ferrite (Fe) | optB88-vdW | cell volume per atom: 11.2 Å3/atom; vs experiment: volume = 11.64 Å³/atom (10 K, diffraction)
diamond-cubic Ge in Fd-3m | r2SCAN | calculated direct gap Eg,dir: 0.334 eV
AuCu2AsS4 in P-42m | WC | average DOS within approximately ±0.2 eV of the Fermi level: 0.450 states/eV per atom
Zr3Mo3Si2 in R32 | PET-OMAD-S (machine-learned potential) | bulk modulus B0: 164 GPa
tetragonal TeMoO6 in No. 99 | rSCAN (remark: doubtful) | hole effective mass (harmonic mean over directions): 1.482 mₑ
tetragonal TlAlAs2 in No. 123, at 4.5 GPa | PBE+D3(BJ) | Fermi-surface average of vF: 9.420 10⁵ m/s
trigonal Sn2SSe3 in No. 156 | PBE+D3(BJ) | cell volume per atom: 24.7 Å3/atom
trigonal Cd6Te5Se in No. 157, +2.4% biaxial strain in the (0001) plane | HSE06@PBE | calculated E_gap: 1.11 eV
IrCu2Al6 in P2/m | r2SCAN | density: 5.432 g/cm3 | mean nearest-neighbour distance: 2.500 Å | a-axis length: 5.067 Å | unit cell dimension b: 4.230 Å | unit cell dimension c: 6.889 Å | angle β between the conventional lattice vectors a and c: 94.95 degrees
trigonal NbWSe2Te2 in No. 156, +3.6% uniaxial strain along [1-100] | rev-vdW-DF2 | mean strain normal to the load axis: -0.736 %
tetragonal ZnNiPCl in No. 119 | LDA | calculated E_gap: 0.00 eV
tetragonal Sn2TeS in No. 123 | rev-vdW-DF2 | Hill-averaged shear modulus GH: 26.79 GPa | modulus of elasticity (Hill average): 66.76 GPa | c11: 78.99 GPa | c12: 45.65 GPa | c13: 7.00 GPa | c33: 116.6 GPa
orthorhombic TaOS in No. 31 | LAK | calculated E_gap: 0.00 eV
rhombohedral ScBi2FeO6 in No. 146, +2% biaxial strain in the (0001) plane | PBEsol (remark: doubtful) | effective mass of electrons: 3.78 mₑ
FeCr2Se4 in C2/m, -3% biaxial strain in the (010) plane | r2SCAN | average DOS within approximately ±0.2 eV of the Fermi level: 0.922 states/eV per atom | strain energy per atom: 20.44 meV/atom | average in-plane stress (tensile positive): -6.909 GPa
triclinic Ba4Hf3ZrS12 in No. 2, -3% uniaxial strain along [001], other dimensions held | PET-OMat-S+D3(BJ) (machine-learned potential) | strain energy per atom: 10.33 meV/atom | axial stress under uniaxial loading (tensile positive): -4.720 GPa